Computed values

formula & space group & system & theory & remark & result & experiment \\
\hline
Nb$_3$W$_3$Mo$_2$ & #35 & +3% uniaxial deformation along [100] & r²SCAN & - & lattice constant a 3.295 Å; lattice constant b 4.499 Å; lattice constant c 18.06 Å; density 12.68 g/cm³; mean distance to the nearest neighbour 2.762 Å; shortest distance from Nb to its first shell of neighbours 2.788 Å & - \\
SmS$_2$ & #14 & - & HSE & - & net magnetic moment 1.7 μB per atom & - \\
LaAuO$_2$ & #13 & - & MS2 & doubtful: it includes the strain energy of another functional's geometry & formation energy -2.2 eV per atom & - \\
Hg2Cd4SeSTe4 & C222 & under biaxial strain of +1% in the (001) plane & GGA-PBEsol & - & computed band gap 0.0 eV & - \\
Au$_7$Zn$_2$ & #162 & - & SevenNet-l3i5 (machine-learned potential) & without LO-TO splitting & highest zone-center phonon frequency 176 cm⁻¹ & - \\
Pt$_2$NiCuAl$_6$ & #38 & - & r²SCAN & - & density of states within about 0.2 eV of the Fermi level 0.225 states/eV per atom & - \\
palmierite-type Sr$_3$V$_2$O$_8$ & - & -1.5% uniaxial deformation along [1$\bar{1}$00] & HSE & - & computed band gap 5.2 eV & unstrained Sr3V2O8 (R-3m): optical gap 3.75 eV (powder, diffuse reflectance edge) \\
MgSn$_4$N$_5$ & #71 & - & r²SCAN+SOC & doubtful: it includes the strain energy of another functional's geometry & formation energy 0.3 eV per atom & - \\
chalcopyrite AgAlSe2 & I-42d & - & DFT-LDA & - & hole mass (harmonic mean over directions) 0.309 m_e & - \\
Sr3Ga2Cu2O5Se2 & I4/mmm & +1% uniaxial strain along [100] & r²SCAN & - & lattice constant c 27.32 Å; density 6.046 g/cm³; mean distance to the nearest neighbour 2.237 Å; shortest distance from Se to its first shell of neighbours 2.487 Å; longest distance from Se to its first shell of neighbours 2.498 Å; mean transverse strain -0.364 % & - \\
CaGa$_2$Te$_4$ & #111 & - & HSEsol & - & computed smallest direct gap 1.314 eV; median energy of the optical transitions 4.995 eV & - \\
MoB$_4$ & #71 & - & RPA@PBEsol & doubtful: it includes the strain energy of another functional's geometry & formation energy -0.2 eV per atom & - \\
In$_3$S$_4$ & #12 & - & rVV10 & - & density of states within about 0.2 eV of the Fermi level 0.207 states/eV per atom & - \\
Pd$_2$CuSn & #225 & at 4 GPa & rSCAN & - & computed band gap 0.0 eV & - \\
CCl$_2$F$_3$I & #64 & - & rVV10 & doubtful & mean electron effective mass 3.37 electron masses & - \\
Li$_3$AcSb$_2$ & #164 & - & SevenNet-l3i5 (machine-learned potential) & - & lowest optical phonon at the zone centre (negative if imaginary) 54.65 cm⁻¹ & - \\
cubic double perovskite Ba$_2$ZnWO$_6$ & - & constrained to the Sr$_2$ZnWO$_6$ lattice & r²SCAN & doubtful & hole mass (harmonic mean over directions) 0.764 m_e & - \\
Fe$_2$ZnSi & #123 & +3% uniaxial deformation along [001] & GGA-PBEsol & - & density of states within about 0.2 eV of the Fermi level 0.951 states/eV per atom; mean Fermi velocity 2.718 10⁵ m/s; spin polarisation near the Fermi level -64.57 %; largest spin moment on one atom 0.726 μB; magnetocrystalline anisotropy (positive for an easy axis) 0.032 meV/atom; magnetocrystalline anisotropy per volume (positive for an easy axis) 0.466 MJ/m³ & - \\
Ru2Co3Ga & Cmmm & - & PET-OMat-S (machine-learned potential) & without LO-TO splitting & highest zone-center phonon frequency 301 cm⁻¹ & - \\
WRu$_2$Ga & #123 & - & rSCAN & - & density of states within about 0.2 eV of the Fermi level 0.588 states/eV per atom; mean Fermi velocity 4.946 10⁵ m/s & - \\
Hg$_2$Be$_3$Se$_3$Te$_2$ & #8 & +2% uniaxial deformation along [010] & GW (G₀W₀@r²SCAN) & - & computed smallest direct gap 1.675 eV & - \\
SrSbS$_4$ & #2 & ε$_{biax}$ = +3% in the (001) plane, all other strains zero & r²SCANh & - & computed smallest direct gap 1.948 eV & - \\
Ba4NiAgO8 & Cmmm & +1% uniaxial strain along [100] & r²SCAN & - & net magnetic moment 0.1 μB per atom & - \\
elpasolite Cs$_2$NaTbCl$_6$ & - & - & PBEsol+U+D3(BJ) & - & Poisson's ratio (Hill average) 0.269; longitudinal speed of sound in a polycrystal 3.359 km/s; transverse speed of sound in a polycrystal 1.889 km/s; elastic Debye temperature 203.6 K & - \\
MgMn$_2$B$_2$ & #139 & - & GGA-PBEsol & without LO-TO splitting & highest zone-center phonon frequency 693 cm⁻¹ & - \\
Ag3NO3Se & R3c & +0.5% uniaxial strain along [1-100] & M06-SX & - & computed smallest direct gap 2.355 eV & - \\
HNiTe$_2$ & #31 & - & r²SCAN+rVV10 & - & density 6.289 g/cm³; mean distance to the nearest neighbour 2.110 Å; lattice constant a 3.780 Å; lattice constant c 5.411 Å; mean distance from the Te site to its first shell of neighbours 2.444 Å & - \\
Lu$_3$PdNi$_2$ & #123 & constrained to the Sc$_3$PdNi$_2$ lattice & r²SCAN+rVV10 & - & density of states within about 0.2 eV of the Fermi level 0.490 states/eV per atom & - \\
In$_2$Al$_2$NAs$_3$ & #25 & +2% uniaxial deformation along [001] & r²SCAN & - & density of states within about 0.2 eV of the Fermi level 0.022 states/eV per atom; energy relative to the unstrained cell 1.607 meV/atom; uniaxial stress, positive in tension 1.284 GPa & - \\
Hf$_3$S$_5$Te & #156 & - & rev-vdW-DF2 & - & formation energy -1.6 eV per atom & - \\
Gd$_2$Li$_2$In & #127 & - & MACE-MPA-0 (machine-learned potential) & without LO-TO splitting & highest zone-center phonon frequency 382 cm⁻¹ & - \\
ReMoO$_6$ & #123 & - & BLYP & - & density of states within about 0.2 eV of the Fermi level 0.164 states/eV per atom & - \\